Simulation summary

cesium palladium platinum selenide (Cs2PdPt2Se4) (Fmmm) / MACE-MPA-0 (machine-learned potential) / G_Hill 5.86 GPa / polycrystalline Young's modulus (Hill) 15.86 GPa / highest zone-center phonon frequency of the computed cell 229.8 cm-1 / excess enthalpy over a mechanical mixture of Fmmm Cs2Pt3Se4 and Fmmm Cs2Pd3Se4 -10.19 meV per atom / polycrystalline Poisson's ratio ν (Hill average) 0.353 / aggregate compressional wave velocity V_P 2.000 km s⁻¹
zirconium titanium bismuth antimonide (Zr2Ti2BiSb) (I4mm) / GGA-PBEsol / second-order elastic constant C33 190.1 GPa / second-order elastic constant C44 27.32 GPa / polycrystalline Poisson's ratio ν (Hill average) 0.343 / aggregate compressional wave velocity V_P 4.628 km s⁻¹ / polycrystalline transverse sound velocity 2.261 km s⁻¹ / θ_D from elastic constants 276.1 K
intermetallic Nb5Ti (C2/m) / GGA-PBEsol / bulk modulus B_0 168 GPa
gadolinium copper oxide (GdCuO2) (P63/mmc), -3% biaxial strain in the (0001) plane / rigid-ion Morse (force field) (remark: doubtful: it relaxed to a cell whose proportions differ from the given one's by over 8%; without LO-TO splitting) / highest phonon wavenumber at q = 0 (without LO–TO splitting) 790 cm-1
Sn3Ge3Si2 (R3m) / PET-OMAD-S (machine-learned potential) / second-order elastic constant C44 14.67 GPa / polycrystalline Poisson's ratio ν (Hill average) 0.333 / empirically estimated Vickers hardness 3.116 GPa / aggregate compressional wave velocity V_P 4.051 km s⁻¹ / polycrystalline transverse sound velocity 2.029 km s⁻¹ / θ_D from elastic constants 228.4 K
trirutile-type MgTa2O6 / HSE06+BSE / electron–hole binding energy of the lowest direct excitonic state 0.448 eV / n(589 nm) with excitonic effects 2.326; vs measured: refractive index = 2.18 (along c, direct focusing in a polarizing microscope)
lead tungsten oxide (PbWO4) (Cmcm) / r²SCAN+rVV10 (remark: doubtful: it includes the strain energy of another functional's geometry) / energy relative to the I41/a phase 37.93 meV per atom
Ga2NAs (P-4m2) / r2SCAN meta-GGA / minimum optical phonon frequency ω_min at the Γ point (imaginary modes negative) 68.61 cm-1
intermetallic HfRh2Zn (I4/mmm), on the lattice of TaRh2Zn / PBEsol+DMFT / long-time d-shell moment in the paramagnet (maximum over sites) 0.000 Bohr magnetons / maximum instantaneous local moment of a d shell 1.153 Bohr magnetons / quasiparticle mass renormalisation 1.044
Zn3S2Te (I-4m2), -1% uniaxial strain along [001] / Stillinger-Weber (force field) / energy relative to the unstrained structure 0.435 meV per atom / axial stress under uniaxial loading (tensile positive) -0.607 GPa
magnesium yttrium selenide (MgY4Se7) (Cm), +2% uniaxial strain along [010] / DD-RSH-CAM / computed band-gap energy 1.72 eV
intermetallic Rh2NiAl3 (P4/mmm) / GGA-PBEsol / computed band-gap energy 0.00 eV